Simulation summary

Task: estimate the HSE06@PBE result for monoclinic ordered PbS0.75Te0.25 (100) in C2/m, no. 12 (21.3-Å-thick slab).
Answer: E_vac − E_CBM 4.27 eV

Q: What does PBEsol give for the (100) surface of Sr2ZrTiO6 in I4/m (8.4 Å film)?
A: The E_vac − E_CBM is 3.13 eV.

Task: estimate the HSE06 result for an ultrathin sheet of WTe2.
Answer: E_vac − E_CBM 3.47 eV

Task: estimate the HSE06@PBE result for trigonal ordered Cd0.5Zn0.5S (11-20) in P3m1, no. 156 (3.9-Å-thick slab).
Answer: E_vac − E_CBM 3.28 eV

Task: estimate the PBE result for the (100) surface of SnCd2Te3 in I4/mmm (4.4 Å film).
Answer: E_vac − E_CBM 4.05 eV

Task: estimate the LDA result for orthorhombic MgGeN2 (100) in Pna21, no. 33 (5.5-Å-thick slab).
Answer: E_vac − E_CBM 3.49 eV

Task: estimate the PBE result for the (100) surface of BaSeO4 in Pnma (4.6 Å film).
Answer: E_vac − E_CBM 2.99 eV

Task: estimate the WC result for tetragonal ordered Sc0.5In0.5N (110) in P4/mmm, no. 123 (4.6-Å-thick slab).
Answer: E_vac − E_CBM 3.73 eV

Task: estimate the LDA result for orthorhombic Ca2Ge (010) in Pnma, no. 62 (4.8-Å-thick slab).
Answer: E_vac − E_CBM 0.82 eV

Q: What does PBEsol give for the (010) surface of SnSiO4 in P21212 (9.8 Å film)?
A: The E_vac − E_CBM is 5.25 eV.

Experiment gives GeSe (Pnma) an electron affinity of 4.27 eV (ionisation energy less the band gap).
Task: estimate the r2SCAN result for a sheet of α-GeSe in Pnma (2 layers).
Answer: E_vac − E_CBM 3.51 eV

Task: estimate the WC result for zinc-blende Si0.5Ge0.5 (110) (9.9 Å slab, dangling bonds saturated with H).
Answer: E_vac − E_CBM 3.50 eV